Calculated properties

crystal & symmetry & system & theory & remark & result & expt. \\
\hline
R8 Si & R-3 & - & spline MEAM (force field) & doubtful: this method may have relaxed the cell to another structure than the given one; without LO-TO splitting & maximum zone-center phonon frequency (no LO-TO splitting) 575 1/cm & Si (Fd-3m): highest zone-centre phonon 520 cm⁻¹ (Raman scattering) \\
Ni$_3$FeMn$_2$ & Pmmm & applied [010]–[100] shear of +2.25% & PET-OMat-S (machine-learned potential) & - & elastic strain energy 1.892 meV/atom; shearing stress (τ) 2.266 GPa & - \\
CrRuCl$_6$ & - & 2D slab & r2SCAN & - & total magnetic moment per atom 0.50 μB/atom & - \\
Zn$_2$EuGe$_2$ & P4/nmm & (110)-plane biaxial strain: +3% & PBEsol & - & maximum spin magnetic moment on a single atom 6.559 μB; elastic strain energy 13.77 meV/atom; direction-averaged in-plane stress σ$_{ip}$ (positive for tension) 3.770 GPa & - \\
SnAlAu$_2$ & P$\bar{6}$m2 & uniaxial [0001] strain of -0.75% & revPBE & - & density of states within about 0.2 eV of the Fermi energy 0.298 states/eV per atom; avg. Fermi velocity v$_F$ 10.50 10⁵ m/s; elastic strain energy 0.136 meV/atom; uniaxial tensile stress (negative in compression) -0.558 GPa & - \\
Al4PAs3 & Pmm2 & +1.5% biaxial strain in the (001) plane & r2SCAN+D3(BJ) & - & hole effective mass m$_h$* harmonically averaged over directions 0.282 m_e & - \\
ZnIn2O4 & Pnma & -1.2% uniaxial strain along [100] & MACE-MPA-0 (machine-learned potential) & - & elastic strain energy 0.974 meV/atom; uniaxial tensile stress (negative in compression) -1.900 GPa & - \\
MoV$_4$NbC$_6$ & P$\bar{6}$m2 & - & PET-OMat-S (machine-learned potential) & without LO-TO splitting & maximum zone-center phonon frequency (no LO-TO splitting) 722 1/cm & - \\
SrGeO$_3$ & R32 & at 10 GPa & MACE-MPA-0 (machine-learned potential) & - & lowest zone-center optical phonon frequency (negative if imaginary) -62.92 1/cm & - \\
NiFe$_2$ & Fd$\bar{3}$m & - & WC & doubtful: it includes the strain energy of another functional's geometry & energy relative to the Cmme phase 159.2 meV/atom & - \\
Pd$_6$Ge$_2$Si & P$\bar{6}$2m & ordered, space group P$\bar{6}$2m, 42% unlike pairs & PBE & - & volume 15.1 Å^3/atom & - \\
NbSiC$_2$ & P6$_3$mc & - & MACE-MPA-0 (machine-learned potential) & - & bulk modulus B$_0$ 162 GPa & - \\
NiPtGeSi & P2$_1$/m & (100)-plane biaxial strain: -1.5% & PET-OMAD-S (machine-learned potential) & - & elastic strain energy 3.900 meV/atom; direction-averaged in-plane stress σ$_{ip}$ (positive for tension) -2.949 GPa & - \\
cubic perovskite BaRuO3 & Pm-3m & - & PBE+rVV10L & - & total magnetic moment per atom 0.33 μB/atom & saturation moment per atom 0.16 μB (3C cubic perovskite) \\
GeZrO$_4$ & Cmmm & uniaxial [010] strain of +2% & WC & - & calculated lowest direct bandgap 1.161 eV & - \\
ZrHfN$_2$ & P$\bar{6}$m2 & (0001)-plane biaxial strain: +1.5% & r2SCAN & - & density of states within about 0.4 eV of the Fermi energy 0.233 states/eV per atom & - \\